Simulation summary

We ran r2SCAN shifted to the HSE06 gap on MnSc2NpO8 [Cmmm] and found that its energy at which direct absorption first reaches 1 per micrometre is 3.14 eV, its calculated blueshift of the absorption onset from the bandgap is 0.52 eV, its energy at which direct absorption first reaches 10 per micrometre is 3.73 eV, its α_dir(589 nm) is 0.00 per μm and its ideal solar cell efficiency η (thickness L = 0.5 μm, direct absorption) is 3.1 %.

We ran r2SCAN meta-GGA on Hf4ZrCo5 [P4/mmm] and found that its calculated E_gap with SO coupling is 0.00 eV.

We ran r2SCAN meta-GGA on Ca3 Cu8 Ni1 [R-3m, no. 166] (remark: metallic, and in good metals electrons carry most of the heat) and found that its bulk-to-shear modulus ratio is 2.71, its vl is 4.68 km/s, its speed of sound (transverse waves) is 2.33 km/s, its mean sound velocity vm is 2.61 km/s, its ΘD is 311 K and its theoretical minimum κL is 0.83 W/m-K.

When La4Pt3Cu [Pm] is calculated with r2SCAN meta-GGA, the worst-axis ρ0λ is 21.5 ×10⁻¹⁶ Ω m².

We ran HSE06 hybrid DFT on pyrochlore Hg2Mn2SF6 and found that its largest magnitude of the magnetisation integrated over one Mn-centred atomic sphere is 4.28 Bohr magnetons.

We ran r2SCAN meta-GGA on Al3 Nd1 O7 Sr1 [Cmm2, no. 35] and found that its shortest Al–O bond length is 1.73 Å, its shortest Nd–O bond length is 2.35 Å and its shortest Sr–O bond length is 2.54 Å.

We ran r2SCAN meta-GGA on Al1 Ni1 V1 [Cmcm, no. 63] (remark: metallic, and in good metals electrons carry most of the heat) and found that its bulk-to-shear modulus ratio is 2.05, its vl is 6.51 km/s, its speed of sound (transverse waves) is 3.54 km/s, its mean sound velocity vm is 3.95 km/s, its ΘD is 508 K and its theoretical minimum κL is 1.4 W/m-K.

We ran r2SCAN+rVV10 on C9H5O5Re [P-1, no. 2] and found that its mean atomic volume is 11.5 Å³/atom. In experiments on it, the volume is 12.25 Å³/atom (183 K, diffraction).

When RbGe3P3 [Pmc21] is calculated with r2SCAN+rVV10, the c-axis hole mass mh,c is 0.51 mₑ, the a-axis hole mass mh,a is 1.5 mₑ and the effective mass of holes in the b direction is 3.2 mₑ.

We ran r2SCAN shifted to the HSE06 gap on F6 Na1 Rh1 [C2/m, no. 12] and found that its n(589 nm) at 11° from the a axis is 1.58, its n (E ∥ b, λ = 589 nm) is 1.91 and its refractive index at 589 nm at 23° to the c axis is 2.50.

We ran r2SCAN meta-GGA on Cu2 Pd1 Te4 [Imma, no. 74] and found that its Fermi-level DOS including spin-orbit effects is 0.57 per eV per atom.

When Y2NiIr3Ge4 [P-4m2] is calculated with r2SCAN meta-GGA, the number of electrons in occupied 4d states per Y atom is 2.0, the band center ε_4d − EF of occupied Y states is -2.76 eV, the number of electrons in occupied 3d states per Ni atom is 8.9, the band center ε_3d − EF of occupied Ni states is -2.13 eV, the number of electrons in occupied 5d states per Ir atom is 8.1 and the band center ε_5d − EF of occupied Ir states is -3.17 eV.

We ran r2SCAN meta-GGA on Cu1 Ga1 Mn1 Zn1 [Pmmm, no. 47] and found that its shortest Cu–Zn bond length is 2.63 Å and its shortest Mn–Ga bond length is 2.63 Å.

When Cu3 La1 O6 Sr2 [P4/mmm, no. 123] is calculated with r2SCAN meta-GGA, the bulk-to-shear modulus ratio is 2.61, the vl is 5.47 km/s, the speed of sound (transverse waves) is 2.76 km/s, the mean sound velocity vm is 3.09 km/s, the ΘD is 379 K and the theoretical minimum κL is 1.0 W/m-K.

We ran r2SCAN meta-GGA on TiCoAl [P63/mmc] and found that its formation enthalpy is -0.47 eV per atom.

We ran HSE06 hybrid DFT on Sr2(CN2)Cl2 [C2/m] and found that its calculated energy gap is 5.46 eV.